Computed values

Compound; Symmetry; System; experimental value; Theory; Calculated bandgap [eV]
ordered W₀.₅Mo₀.₅STe; Cm; two-dimensional structure, 2 layers; -; r2SCAN+D3(BJ); 1.26
CuAuSn; -; (001) thin film, about 13 Å thick ({001} on the underlying tetragonal axes), with In for the outermost Sn; -; DFT (PBEsol); 0.00
GeSi₂N₄; P2₁/m; -; -; revPBE; 3.79
TiWCP; R3m; (11-20) surface, 4.7 Å film; -; DFT (PBEsol); 0.00
B1 CaSe (110) surface; -; 8.4 Å film; bulk CaSe (NaCl type, Fm-3m): band gap = 3.85 eV (single crystal, 2 K, indirect, X conduction band to Gamma valence band); revTPSS; 2.18
ZrO₂ (100) surface; P4₂/nmc; 5.4 Å film; bulk ZrO2 (tetragonal, P42/nmc): band gap = 5.8 eV; HSE06@PBE; 4.41
LaYO₃ (010) surface; P2₁/m; 3.8 Å film; -; WC; 3.73
CdZnSeTe; R3m; -; -; DFT-LDA; 0.00
Al₆AsP₂Sb₃; Pmm2; -; -; DFT (PBE); 0.46
BiSb₃Se₂TeS₃; -; two-dimensional structure; -; HSE06@PBE; 1.16
Bi₂Sb₄Se₉; -; two-dimensional structure; -; HSE06 hybrid DFT; 1.01
Pd2AuAgCu2Sn2; Pm; -; -; WC; 0.00
CdSnS2; P4/mmm; (110) surface, 11.1 Å film; -; PBE+D3(BJ); 0.00
B1 KF (110) surface; -; 5.6 Å film; bulk KF (Fm-3m): optical gap = 9.8 eV (lowest absorption peak); PBE+D3(BJ); 4.37
TaVS₅; Pmm2; two-dimensional structure, 1 layer; -; r2SCAN+D3(BJ); 0.00
LiAlI₄; P4̄m2; -; -; r2SCAN+D3(BJ); 0.43
arsenopyrite FeAsS; -; -; band gap = 0.78 eV; DFT (PBE); 0.73
MgZnI4; P2/m; -; -; HSE06@PBE; 2.82
Hf₂ZrSe₆; C2/m; two-dimensional structure, 3 layers; -; PBE0@PBE; 1.75
chalcostibite CuSbS₂ (010) surface; Pnma; 9.6 Å film; CuSbS2 (Pnma): optical gap = 1.4 eV (taken as an indirect edge, at an unstated temperature, by diffuse reflectance, on a powder); DFT (PBE); 0.72
Ag₃Pb₃AuBi; Pmm2; -; -; DFT (PBEsol); 0.00
WMoSi4; I41/amd; (001) surface, 15.6 Å film; -; DFT (PBE); 0.00
hexagonal La₂O₃ (112̄0) surface; P3̄m1; 7.8 Å film; bulk La2O3 (P-3m1): band gap = 6.0 eV; DFT (PBEsol); 2.79
ordered Mg₀.₅Zn₀.₅O; P3m1; -; Mg0.5Zn0.5O (alloy, P63mc): band gap = 4.5 eV (film); TPSS; 1.75